Computed values

Task: estimate the DFT (r2SCAN) result for Ag3 Ba3 Ca1 Pd3 Sr2 [C2] (+1% isotropic strain within the (100) plane).
Answer: cell length a 10.37 Å, cell parameter along the b axis 11.87 Å, lattice constant c 6.520 Å, mass density 5.680 g/cm³, average nearest-neighbour interatomic distance 3.056 Å and shortest bond length from Ca to its first coordination sphere 3.149 Å

Task: estimate the DFT (r2SCAN) result for Cr1 W1 Zr10 [P-1] (-0.8% isotropic strain within the (001) plane).
Answer: cell length a 5.742 Å, cell parameter along the b axis 6.731 Å, lattice constant c 7.726 Å, mass density 7.432 g/cm³, average nearest-neighbour interatomic distance 2.834 Å and shortest bond length from Zr to its first coordination sphere 2.703 Å

Q: What does DFT (r2SCAN) give for As9 S2 Se4 [P-1]?
A: The cell length a is 6.397 Å, the cell parameter along the b axis is 6.608 Å, the lattice constant c is 9.557 Å, the mass density is 5.083 g/cm³ and the average nearest-neighbour interatomic distance is 2.431 Å.

Task: estimate the DFT (r2SCAN) result for Ag1 Bi1 Cu1 K4 Sb1 [Cm] (uniaxial [001] strain of +1.5%).
Answer: cell length a 8.117 Å, cell parameter along the b axis 10.60 Å, lattice constant c 6.392 Å, mass density 3.980 g/cm³, average nearest-neighbour interatomic distance 3.070 Å and shortest bond length from Ag to its first coordination sphere 2.689 Å

Task: estimate the DFT-PBEsol result for Co4 Rh4 W1 [Cm].
Answer: cell length a 11.07 Å, cell parameter along the b axis 3.632 Å, lattice constant c 7.806 Å, mass density 12.39 g/cm³, average nearest-neighbour interatomic distance 2.550 Å and ∠(a, c) of the conventional cell 134.8 deg

Q: What does DFT (r2SCAN) give for orthorhombic trichromium dicarbide?
A: The cell length a is 5.439 Å, the cell parameter along the b axis is 2.787 Å, the lattice constant c is 11.38 Å, the mass density is 6.929 g/cm³, the average nearest-neighbour interatomic distance is 2.002 Å and the shortest bond length from Cr to its first coordination sphere is 1.986 Å.
Experimentally, Cr3C2 (Pnma) has a = 5.53 Å (oP20, on the paper's own axes) and a density of 6.68 g/cm³ (orthorhombic, theoretical density).

Q: What does hybrid DFT (HSE06) give for 10H-zinc monosulfide [P63mc]?
A: The cell length a is 3.836 Å, the lattice constant c is 31.34 Å, the mass density is 4.053 g/cm³ and the average nearest-neighbour interatomic distance is 2.349 Å.
Experimentally, it has a = 3.824, c = 31.2 Å (wurtzite 10H). Experimentally, ZnS (phase not stated) has a density of 3980 kg/m³ (298 K).

Task: estimate the hybrid DFT (HSE06) result for Ag1 Cu1 Ga1 In1 Se4 [I-4].
Answer: cell length a 5.922 Å, lattice constant c 11.40 Å, mass density 5.580 g/cm³, average nearest-neighbour interatomic distance 2.481 Å, shortest bond length from In to its first coordination sphere 2.610 Å and longest In–neighbour distance in the first coordination sphere 2.610 Å

Q: What does DFT (r2SCAN) give for Co2 Fe5 Ni5 [C2/m]?
A: The cell length a is 10.97 Å, the cell parameter along the b axis is 3.608 Å, the lattice constant c is 7.664 Å, the mass density is 8.559 g/cm³, the average nearest-neighbour interatomic distance is 2.453 Å and the ∠(a, c) of the conventional cell is 117.9 deg.

Q: What does DFT (r2SCAN) give for C1 N1 Nb1 Zr1 [Pmma] (+0.5% isotropic strain within the (001) plane)?
A: The cell length a is 5.454 Å, the cell parameter along the b axis is 3.148 Å, the lattice constant c is 5.477 Å, the mass density is 7.423 g/cm³, the average nearest-neighbour interatomic distance is 2.259 Å and the shortest bond length from C to its first coordination sphere is 2.260 Å.

Q: What does DFT (r2SCAN) give for γ-Ba4Ta2O9 [P63/m] (uniaxial [1-100] strain of -1.2%)?
A: The cell length a is 6.048 Å, the lattice constant c is 16.60 Å, the mass density is 6.613 g/cm³, the average nearest-neighbour interatomic distance is 2.149 Å, the shortest bond length from Ta to its first coordination sphere is 1.889 Å and the longest Ta–neighbour distance in the first coordination sphere is 1.891 Å.
When unstrained Ba4Ta2O9 (P63/m) is measured, a = 6.189, c = 16.128 Å (diffraction).

Task: estimate the DFT (r2SCAN) result for TaNb3W2Mo6 [Immm] (at 6 GPa).
Answer: cell length a 4.512 Å, cell parameter along the b axis 8.931 Å, lattice constant c 9.538 Å, mass density 12.12 g/cm³, average nearest-neighbour interatomic distance 2.728 Å and shortest bond length from Nb to its first coordination sphere 2.726 Å

Q: What does r²SCAN+D3(BJ) give for orpiment (As2S3) [P21/c] (-3.6% uniaxial strain along [001])?
A: The cell length a is 4.386 Å, the cell parameter along the b axis is 9.722 Å, the lattice constant c is 11.74 Å, the mass density is 3.465 g/cm³, the average nearest-neighbour interatomic distance is 2.258 Å and the shortest bond length from S to its first coordination sphere is 2.251 Å.
In experiments on As2S3 (monoclinic layered orpiment, P21/c), a = 4.22, b = 9.57, c = 11.46 Å (powder XRD, on the paper's own axes). In experiments on unstrained As2S3 (orpiment, P21/c), the density is 3.43 g/cm³ (298 K).

Task: estimate the DFT (r2SCAN) result for Cd1 O4 Pb2 Zn1 [Imm2] (at 2.5 GPa).
Answer: cell length a 5.717 Å, cell parameter along the b axis 5.784 Å, lattice constant c 8.218 Å, mass density 8.019 g/cm³, average nearest-neighbour interatomic distance 2.118 Å and shortest bond length from Pb to its first coordination sphere 2.313 Å

Q: What does hybrid DFT (HSE06) give for Ag1 Al1 Cd1 Te3 [Cm] (+1.6% isotropic strain within the (001) plane)?
A: The cell length a is 15.16 Å, the cell parameter along the b axis is 4.524 Å, the lattice constant c is 6.378 Å, the mass density is 5.313 g/cm³, the average nearest-neighbour interatomic distance is 2.688 Å and the shortest bond length from Cd to its first coordination sphere is 2.829 Å.

Q: What does DFT (r2SCAN) give for Ti4RuAu [P4/mmm]?
A: The cell length a is 3.042 Å, the lattice constant c is 10.45 Å, the mass density is 8.408 g/cm³ and the average nearest-neighbour interatomic distance is 2.735 Å.